Simulation summary

Crystal & Space group & Case & Functional & Remark & Result & experiment \\
\hline
In1 N2 Y3 & P6_3/mmc, #194 & - & r²SCAN & - & ρ(300 K) for 8 nm × 8 nm wire (r2SCAN, SOC-corrected where applicable) 35.9 μΩ cm; r2SCAN Drude scattering time τ of electrons at room temperature, including any SOC correction 9.2 fs; ρph(77 K) from Ziman's formula (r2SCAN, with any SOC correction) 6.90 μΩ cm; unscreened plasma frequency (r2SCAN, spin-orbit corrected where applicable) 3.89 eV; temperature coefficient of the phonon-limited resistivity at room temperature (r2SCAN, with any spin-orbit correction) 0.360 % per K; r2SCAN electrical resistivity anisotropy ratio (max/min, including any SOC correction) 16.02 & - \\
Ag2 Mn1 S4 Si1 & I-4, #82 & (121) surface plane & r²SCAN & - & γ_surf 0.5 J/m² & - \\
S1 Sc5 Se4 & R-3m, #166 & (01-12) surface plane & r²SCAN & - & γ_surf 0.8 J/m² & - \\
Ba2In2Se5 & Pbca & - & r2SCAN+rVV10 & - & calculated band-gap energy 1.9 eV & - \\
Al3 Fe1 Mn2 & P4/mmm, #123 & gap: HSE06 & Meep, on r2SCAN & - & best focus (BF) difference between two pitches on the photomask 7.3 nm; contrast of the reticle's dense line/space pattern 93.2 % & - \\
chalcopyrite MgSiP2 & - & - & an optimally tuned hybrid (PBE-based) & - & calculated direct–fundamental bandgap difference (optimally tuned hybrid functional) 0.00 eV; tuned percentage of short-range HF exchange 25.5 %; spread of the WF selected for tuning 2.87 Å² & - \\
sulvanite Cu3NbSe4 & P-43m, #215 & - & r2SCAN+rVV10 & - & average volume per atom 22 Å³ per atom & - \\
C3 In2 Ti5 & R-3m, #166 & - & isotropic Eliashberg theory in r2SCAN & - & superconducting critical temperature Tc (isotropic Migdal–Eliashberg, r2SCAN) 0.0 K & - \\
antiperovskite Ca3SnO & Pm-3m, #221 & (110) surface plane & r²SCAN & may be polar & γ_surf 1.4 J/m² & - \\
beta-InSe & - & - & r2SCAN+rVV10 & - & lattice thermal conductivity along the most conductive direction at room temperature (dispersion-corrected r2SCAN) 11.9 W/(m·K) & - \\
Mg2GeSe4 & Pnma & - & r2SCAN+rVV10 & - & ΔEf -1.0 eV per atom & - \\
Pb2 S4 Zr1 & Pbam, #55 & - & r²SCAN & - & average volume per atom 25 Å³ per atom & - \\
N1 Pd2 Zr4 & Fd-3m, #227 & - & r²SCAN & - & current spin polarization (I_maj − I_min)/(I_maj + I_min) 0.00 %; minimum directional plasma frequency 2.04 eV; largest principal value of the plasma frequency tensor 2.04 eV; product of bulk resistivity and electron mean free path 26.2 10⁻¹⁶ Ω m²; (ρλ)_min (best transport axis) 26.2 10⁻¹⁶ Ω m²; ρ0λ along the worst transport axis 26.2 10⁻¹⁶ Ω m² & - \\
Ge1 Se4 Zn2 & I-42m, #121 & - & r2SCAN, for one domain at 0 K & - & absolute c-axis piezoelectric strain coefficient d33 0.0 pC/N & - \\
Ag2 Ge1 S3 Te1 Zn1 & Cm, #8 & (001) surface plane & r²SCAN & - & γ_surf 0.4 J/m² & - \\
P8 Ra1 & P-1, #2 & - & r²SCAN & - & total magnetic moment per atom 0.0 Bohr magnetons per atom & - \\
Cu1 La1 S3 Sr1 & Pnma, #62 & (012) surface plane & r²SCAN & - & γ_surf 0.7 J/m² & - \\
Cu5 Sn1 & C2/m, #12 & - & r²SCAN & - & density 9.20 g/cm^3; formation energy ΔEcp relative to the most competing phases 48 meV per atom; cohesive energy per atom 3.73 eV per atom; Fermi-level density of states 0.28 per eV per atom & - \\
Au1 Dy5 Tl4 & P4/mmm, #123 & - & GGA-PBEsol & - & density 12.09 g/cm^3; Fermi-level density of states 0.70 per eV per atom & - \\
PbSb2Te4 & R-3m & - & r2SCAN+rVV10 & - & κph,a (300 K, r2SCAN BTE) 1.31 W/(m·K); b-axis lattice thermal conductivity at room temperature from the Boltzmann transport equation with r2SCAN 1.31 W/(m·K); phonon thermal conductivity along the c axis at room temperature from r2SCAN Boltzmann transport calculations 0.56 W/(m·K); MFP below which phonons contribute 50% of κ_lat at room temperature (r²SCAN, BTE) 8.8 nm; κL (avg., isotopically pure, 300 K, r2SCAN-BTE) 1.06 W/(m·K); Γ_4ph/Γ_total of heat-carrying phonons at room temperature (r2SCAN, BTE) 10.7 % & - \\
Ba3CrSe5 & P63/mcm & - & r²SCAN & - & transparency bandwidth above the lowest plasmon energy 0.00 eV; width of the photon-energy range with indefinite permittivity 1.14 eV; CIELAB chroma 4; L* 55; a* (CIE 1976 L*a*b*) -3; yellowness (b*) 3 & - \\
VPt3 & Pm-3m & (211) surface & r²SCAN & - & E_vac − EF 5.0 eV & - \\
Ge1 Mg1 N4 Sr3 & Pnna, #52 & - & r²SCAN & - & average volume per atom 16 Å³ per atom & volume = 16.37 Å³/atom (diffraction) \\
Ge1 Te1 & Cmcm, #63 & - & r2SCAN+D4 & - & total magnetic moment per atom 0.0 Bohr magnetons per atom & - \\
Ga1 Nb1 Zn2 & P4/mmm, #123 & - & linear response in r2SCAN & - & electron-phonon mass enhancement parameter λ 0.14 & - \\
MgHgSi2P4 & I-4 & (110) surface & r²SCAN & - & γ_surf 0.8 J/m² & - \\
Bi2 Ca1 Se4 & R-3m, #166 & - & r2SCAN+rVV10 & - & κph,a (300 K, r2SCAN BTE) 3.14 W/(m·K); b-axis lattice thermal conductivity at room temperature from the Boltzmann transport equation with r2SCAN 3.14 W/(m·K); phonon thermal conductivity along the c axis at room temperature from r2SCAN Boltzmann transport calculations 0.92 W/(m·K); MFP below which phonons contribute 50% of κ_lat at room temperature (r²SCAN, BTE) 24.4 nm; Γ_4ph/Γ_total of heat-carrying phonons at room temperature (r2SCAN, BTE) 7.8 %; r2SCAN Boltzmann-transport lattice thermal conductivity κl along the best-conducting direction at room temperature 3.14 W/(m·K) & - \\
Ga1 Lu1 O4 Zn1 & R3m, #160 & - & HSE06, on the structure from r2SCANh & - & ε∞ (HSE06) 3.65 & - \\
AlN & F-43m & - & r²SCAN & - & average volume per atom 10 Å³ per atom & AlN (P63mc): volume = 10.43 Å³/atom (diffraction) \\
Ba3 Mg1 O1 & Pm-3m, #221 & - & r²SCAN & - & max. atomic moment 0.29 Bohr magnetons; μ0M 0.00 T; magnitude of the spin polarisation P at the Fermi energy 0.00 %; energy by which FM order is favored over the best competing order -19 meV per magnetic atom & - \\
Bi2 La4 Sn1 & I-42d, #122 & (213) surface plane & r2SCAN+rVV10 & - & γ_surf 1.0 J/m² & - \\
Hg1 In4 Te3 & P2/c, #13 & - & r²SCAN & - & electrical resistivity due to phonon scattering at room temperature in the direction of highest conductivity, calculated with r²SCAN 112.88 μΩ cm & - \\